| compound | symmetry | theory | remark | result | observed |
|---|---|---|---|---|---|
| LiClF2 | C2 | DFT (r2SCAN) | - | mean refractive index change per unit pressure 43.58 10⁻³ per GPa; maximum acousto-optic figure of merit M2 for longitudinal waves 50.12 10⁻¹⁵ s³/kg; maximum n⁷p²/(ρv) for Brillouin scattering 868.4 10⁻⁹ m² s/kg | - |
| CaPbTi2O6 | Pmm2, orthorhombic | DFT (r2SCAN) | - | E_f -2.98 eV atom⁻¹ | - |
| Na4Si3B3O12Cl | P-43n, cubic | r2SCAN+rVV10 | without LO-TO splitting | highest optical phonon frequency at Γ 1173 cm^-1 | - |
| Hf2Zr3Ir3N | P6_3/mcm, hexagonal | DFT (r2SCAN) | - | E_f -1.14 eV atom⁻¹ | - |
| CaLu2Se4 | I4_1/amd, tetragonal | r2SCAN+rVV10 | - | net magnetic moment μ 0.00 μ_B/atom | - |
| Gd2Mo2C3 | C2/m, monoclinic | DFT (r2SCAN) | - | theoretical band gap 0.00 eV | - |
| Ca2PtZnGe2 | P-6m2, hexagonal | r2SCAN+rVV10, from the Fermi surface | - | mean plasma frequency 4.38 eV | - |
| YScMg2 | Fm-3m, cubic | DFT-PBEsol | - | Allen–Dynes logarithmic average frequency 14.4 meV; twice the first moment of the Eliashberg function α²F(ω) 118 meV² | - |
| KF (potassium fluoride) | Fm-3m, cubic | r2SCAN+rVV10 | - | E_f -2.97 eV atom⁻¹ | formation enthalpy -2.916 eV/atom (298 K) |
| Pt5SnGe | P4/mmm, tetragonal | DFT (r2SCAN) | - | volume 16.4 Å³ per atom | - |
| K3SbBr6 | R-3, rhombohedral | r2SCAN+rVV10 | - | E_f -1.44 eV atom⁻¹ | - |
| TlAlSe2 | I4/mcm, tetragonal | hybrid DFT (HSE06) | - | net magnetic moment μ 0.00 μ_B/atom | - |
| BaSnF4 | P4/nmm | DFT (r2SCAN) | - | frequency of the highest optical mode at q = 0 neglecting LO–TO splitting 457 cm^-1; frequency of the most intense Raman mode in the 120–400 cm⁻¹ range 140 cm^-1; dS/dΩ of the strongest Raman line within 120–400 cm⁻¹ 47.1 10⁻⁹ per cm and steradian; Raman efficiency summed over all non-longitudinal modes between 120 and 400 cm⁻¹ 81.4 10⁻⁹ per cm and steradian; area of the most intense Raman band in the 120–400 cm⁻¹ range as a percentage of the full-spectrum area 20 % | highest zone-centre phonon 467 cm⁻¹ (powder, Raman at ambient pressure) |
| KI2O5F | P2_1, monoclinic | r2SCAN+rVV10 | - | crystallographic density Dx 4.01 g/cm^3; E_compound − E_competing phases 26 meV atom⁻¹; atomization energy per atom 3.02 eV atom⁻¹ | - |
| wurtsalt ZnZrN2 | P3m1 | r2SCAN+D4 | - | volume 12.2 Å³ per atom | - |
| YInP2Se6 | P2_1, monoclinic | DFT (r2SCAN) | without LO-TO splitting | highest optical phonon frequency at Γ 498 cm^-1 | - |